When the (11-20) facet of rhombohedral ordered AlP0.2As0.2Sb0.6 in R3m (6.3-Å-thick slab) is calculated with DFT (PBEsol), the ionization energy is 5.10 eV.
We ran HSE06 hybrid DFT on neutral copper on the antimony site (Cu_Sb) in tetragonal Cu3SbTe4 in I-42m (calculated in a cell of 40 atoms) and found that its density of states within about 0.4 eV of the Fermi level is 0.310 states/eV per atom.
When rhombohedral Yb9Si13Ge2 in R3 (well-separated dopants) is calculated with optB88-vdW (remark: doubtful), the density of states within about 0.4 eV of the Fermi level is 0.386 states/eV per atom.
When orthorhombic ZrSnS4 in Imma is calculated with r2SCAN meta-GGA, the volume is 23.9 Å³/atom.
We ran DFT-LDA on a neutral missing iodine atom (v_I) in beta-Ag2HgI4 (35-atom cell, chemical potentials of the pure elements) (remark: doubtful: it includes the strain energy of another functional's geometry) and found that its formation energy is 2.63 eV.
When a platinum atom occupying a zirconium lattice site (Pt_Zr) in monoclinic ZrSe3 in P21/m (25% Pt doping) is calculated with rVV10, the density of states within about 0.4 eV of the Fermi level is 0.236 states/eV per atom.
When a zirconium atom occupying a tungsten lattice site (Zr_W) in orthorhombic WAlO4 in Cmmm (1 out of 4) is calculated with r2SCAN meta-GGA, the lattice constant a is 6.378 Å, the lattice constant b is 6.590 Å, the lattice constant c is 2.927 Å, the mean distance from the doped site to its 6 nearest neighbours is 2.079 Å and the change in volume per atom is 3.190 %.
When a neutral Si-on-Ni antisite (site 2 of 5) in CoNi5Si6 in Pmm2 (48-atom cell) is calculated with r2SCAN meta-GGA, the density of states within about 0.4 eV of the Fermi level is 0.305 states/eV per atom.
We ran rVV10 on an arsenic atom occupying a selenium lattice site (As_Se) in orthorhombic ordered PbS0.75Se0.25 in Pmmm (1 out of 4) and found that its substitution energy is 1.62 eV.
When a neutral hydrogen interstitial (H_i) in trigonal KLiRhF6 in P312 (calculated in a cell of 27 atoms) is calculated with DFT (PBEsol), the net spin moment of the cell is 2 μB and the largest spin moment on one atom is 0.486 μB.
When Ba2ScZrO6 in Fm-3m is calculated with SOGGA, the density of states within about 0.4 eV of the Fermi level is 0.727 states/eV per atom.
When a lithium atom occupying a zirconium lattice site (Li_Zr) in reidite (ZrSiO4) in I41/a (1 out of 8) is calculated with r2SCAN meta-GGA, the net spin moment of the cell is 3 μB and the largest spin moment on one atom is 0.314 μB.
Experiment gives undoped BaSi2 (Pnma) a band gap of 1.24 eV (diffuse reflectance). We ran DFT (PBEsol) on a cesium atom occupying a barium lattice site (Cs_Ba) (11-fold site) in orthorhombic BaSi2 in Pnma (6.25% Cs doping) and found that its computed widest gap near the Fermi level is 0.670 eV and its computed gap between filled and empty levels is 0.000 eV.
We ran r2SCAN meta-GGA on substitutional nickel (Ni_Ta) in cubic Ta in Im-3m (1 out of 32) (remark: doubtful) and found that its density of states within about 0.4 eV of the Fermi level is 1.167 states/eV per atom.
We ran optB88-vdW on a sheet of HgGaTeI in P3m1 (3 layers) (remark: doubtful) and found that its electron affinity is 3.96 eV.
When the (10-11) facet of rhombohedral Sn2Se3 in R-3c (8.7-Å-thick slab) is calculated with HSE06 hybrid DFT (remark: doubtful: it includes the strain energy of another functional's geometry), the surface energy is 0.21 J/m2.
When a neutral missing boron atom (v_B) in triclinic K2B2Se7 in P-1 (calculated in a cell of 44 atoms) is calculated with r2SCAN meta-GGA, the net spin moment of the cell is 1 μB and the largest spin moment on one atom is 0.290 μB.
When the (0 1 0) facet of monoclinic ScBiS2 in C2/c (7.3-Å-thick slab) is calculated with r2SCAN+SOC, the electron affinity is 4.40 eV.
We ran MACE-MPA-0 (machine-learned potential) on orthorhombic TaNb2Mo2Si10 in Fmmm and found that its shear modulus (Hill average) is 144.3 GPa, its Young's modulus (Hill average) is 355.5 GPa, its Poisson's ratio (Hill average) is 0.232, its longitudinal speed of sound in a polycrystal is 7.905 km/s, its transverse speed of sound in a polycrystal is 4.670 km/s and its elastic Debye temperature is 638.4 K.
We ran HSE12 on an iridium atom occupying a rhodium lattice site (Ir_Rh) in cubic V7Rh in Im-3m (1 out of 4) and found that its density of states within about 0.4 eV of the Fermi level is 0.845 states/eV per atom.
When the (0 0 1) facet of orthorhombic TaMoB in Cmcm (6.3-Å-thick slab) is calculated with BEEF-vdW, the density of states within about 0.2 eV of the Fermi level is 0.558 states/eV per atom.
When a 2D sheet of monoclinic Al2S2Se in C2/m (4 layers thick) is calculated with HSE06+D3, the electron affinity is 3.42 eV.
When the (0001) facet of hexagonal Li3As in P63/mmc (15.6-Å-thick slab) is calculated with HSE06 hybrid DFT, the computed band gap is 1.50 eV.
We ran HSE06 hybrid DFT on monoclinic ordered Zn1.5Hg0.5V2O7 in C2 and found that its median energy of the optical transitions is 7.267 eV.
We ran PET-MAD-S 1.6+D3(BJ) (machine-learned potential) on Zn substituting for Cd in MgCdSn2As4 in I-4 (1 in 8) and found that its substitution energy is -0.18 eV.
Experimentally, AlAs (F-43m) has a band gap of 2.16 eV. We ran GLLB-SC on zinc-blende AlAs in F-43m and found that its computed widest gap near the Fermi level is 2.522 eV and its computed gap between filled and empty levels is 2.522 eV.
We ran DFT (PBEsol) on a nickel atom occupying a cobalt lattice site (Ni_Co) in hexagonal AuCoO2 in P63/mmc (1 out of 8) and found that its computed gap between filled and empty levels is 0.000 eV.
When a (110) film of ZrAuZn2 (about 9 Å thick, with Ag for the outermost Zn) is calculated with r2SCAN meta-GGA, the computed band gap is 0.00 eV.
We ran DFT (PBEsol) on the (10-10) facet of trigonal Ru3CuAl2 in P-3m1 (10.9-Å-thick slab) and found that its surface energy is 2.52 J/m2.
When rhombohedral La3Y3ScSe8 in R-3m is calculated with HISS, the density of states within about 0.4 eV of the Fermi level is 0.389 states/eV per atom.
When an iridium atom occupying a copper lattice site (Ir_Cu) in chalcopyrite-type CuPN2 (1 out of 10) is calculated with r2SCAN meta-GGA, the substitution energy is 3.84 eV.
We ran r2SCAN+SOC on tetragonal LaScPd2 in P4/mmm and found that its density of states within about 0.4 eV of the Fermi level is 0.804 states/eV per atom.